First-principles data

| compound | symmetry | case | theory | remark | result | experiment |
|---|---|---|---|---|---|---|
| monoclinic In3Al2P3As2 | Cm | - | DFT (r2SCAN) | - | energy of formation -0.49 eV/atom | - |
| wurtzite CdS | - | (10-10) facet, 14.3 Å film | HSE06@PBE | - | calculated smallest direct gap 2.235 eV | bulk CdS (hexagonal, P63mc): band gap 2.42 eV |
| SnZnSe2 | R3m | - | PBE+D3(BJ) | without LO-TO splitting | top optical phonon 242 cm-1 | - |
| AsP | C2 | sheet, 2 layers | PBE+D3(BJ) | - | mean distance to the nearest neighbour 2.307 Å; height between the outermost atoms 7.687 Å; mean spacing of the layers 5.230 Å | - |
| trigonal AlCu2InO4 | P-3m1 | neutral V_Cu, 32-atom cell, from the pure elements | DFT (r2SCAN) | doubtful: it includes the strain energy of another functional's geometry | defect formation energy 1.24 eV | - |
| L12 Fe3Ge | - | (111) facet, 4.1 Å film | DFT-PBEsol | - | surface energy 1.89 J/m2 | - |
| orthorhombic PdSn4 | Ccce | (110) facet, 8.6 Å film | DFT (r2SCAN) | - | work function 4.29 eV | - |
| orthorhombic AgCoGaO3 | Pmn2_1 | - | DFT-PBE | - | lattice constant a 4.003 Å; lattice constant b 3.382 Å; lattice constant c 10.65 Å; density 6.554 g/cm³; mean distance to the nearest neighbour 2.017 Å; shortest distance between two atoms 1.883 Å | - |
| rhombohedral GaInO3 | R-3 | - | MACE-MPA-0+D3(BJ) (machine-learned potential) | - | shear modulus (Hill average) 74.59 GPa; Young's modulus (Hill average) 196.7 GPa; elastic constant C11 302.2 GPa; elastic constant C12 146.8 GPa; elastic constant C13 113.5 GPa; elastic constant C33 277.2 GPa | - |
| Sn2GeSi5 | P1 | - | DFT-PBEsol | - | density 3.960 g/cm³; mean distance to the nearest neighbour 2.414 Å; lattice constant a 7.024 Å; lattice constant b 8.111 Å; lattice constant c 8.112 Å; mean distance from Sn to its 4 nearest neighbours 2.584 Å | - |
| monoclinic SnSiO4 | Pc | (010) facet, 5.3 Å film | DFT (r2SCAN) | - | calculated smallest direct gap 3.433 eV | - |
| SnGeTe2Se2 | - | free-standing 2D crystal | PET-OMat-S (machine-learned potential) | - | energy of formation -0.08 eV/atom | - |
| rock-salt ScN | - | (001) facet, 20.3 Å film | DFT-PBE | - | mean distance to the nearest neighbour 2.230 Å; distance between the film's outermost nuclei 17.98 Å; shortest distance between two atoms 2.185 Å | - |
| wurtzite HgSe | P6_3mc | (10-10) facet, 3.8 Å film | DFT-PBEsol | - | surface energy 0.15 J/m2 | - |
| monoclinic InSe | C2/m | free-standing 2D crystal, 2 layers | r2SCAN+D4 | - | cleavage energy 0.34 J/m2 | - |
| monoclinic FeCoNi | C2/m | (100) facet, 5.9 Å film | DFT (LDA) | - | largest spin moment on one atom 1.717 μB | - |
| hexagonal HfVN2 | P-6m2 | - | DFT (r2SCAN) | - | energy of formation -1.37 eV/atom | - |
| trigonal CsBiRe2O8 | P-3m1 | - | PET-MAD-S 1.6 (machine-learned potential) | - | bulk modulus 18 GPa | - |
| InGaSSe | - | neutral V_S in a sheet, 36-atom cell, from the pure elements | DFT (r2SCAN) | - | defect formation energy 2.42 eV | - |
| rhombohedral Hg2SeTe | R3m | (11-20) facet, 9.1 Å film | HSE03 | - | electron affinity 4.33 eV | - |
| AgAl3 | C2/m | (001) surface, 9.6 Å film | DFT (LDA) | - | work function 4.32 eV | - |
| InAlPSb | P3m1 | (11-20) surface, 6.4 Å film | PBE+D3 | - | electron affinity 4.45 eV | - |
| trigonal Al2AsSb | P3m1 | (11-20) facet, 8.4 Å film | rev-vdW-DF2 | doubtful: it includes the strain energy of another functional's geometry | surface energy 0.63 J/m2 | - |
| perovskite RbMnF3 | - | Fe_Mn, 1 in 8 | DFT-PBEsol | doubtful | substitution energy 1.30 eV | - |
| tetragonal YTi2Ga4 | I4/mmm | - | DFT (LDA) | - | lattice constant a 6.619 Å; lattice constant c 5.328 Å | a = 6.712, c = 5.484 Å (diffraction) |
| tetragonal LiFeO2 | I4_1/amd | (001) facet, 8.1 Å film | CHGNet 0.3.0 (machine-learned potential) | - | surface energy 0.59 J/m2 | - |
| Cd2STe | R3m | (11-20) surface, 6.7 Å film | DFT (LDA) | - | ionization energy 5.63 eV | - |
| monoclinic PdSeS | P2_1/c | (001) facet, 5.7 Å film | DFT-PBEsol | - | surface energy 0.69 J/m2 | - |
| ZrTi3N4 | C2/m | - | DFT-PBE | - | density of states within about 0.2 eV of the Fermi level 0.400 states/eV per atom | - |
| CuAl2-type CrSb2 | - | (101) facet, 4.3 Å film | DFT (r2SCAN) | doubtful | density of states within about 0.2 eV of the Fermi level 0.544 states/eV per atom; spin polarisation near the Fermi level 40.87 % | - |
| ZrTiC2 | R-3m | neutral O interstitial, 28-atom cell | DFT (LDA) | - | density of states within about 0.4 eV of the Fermi level 0.188 states/eV per atom | - |
| hexagonal LiAg3 | P6_3/mmc | (10-11) facet, 10.1 Å film | DFT-PBE | doubtful: it includes the strain energy of another functional's geometry | surface energy 0.77 J/m2 | - |